First-principles data

[HSE06] CaCl2-type calcium dibromide (Pnnm): computed smallest direct gap = 5.93 eV
[r²SCAN+U] MnAuF5 (Cm): computed smallest direct gap = 0.98 eV
[r²SCAN+U] LiNi₄O₄F (P4/nmm): computed smallest direct gap = 3.76 eV
[HSE06] defect chalcopyrite HgIn₂Te₄: computed smallest direct gap = 1.30 eV [expt.: band gap 0.86 eV]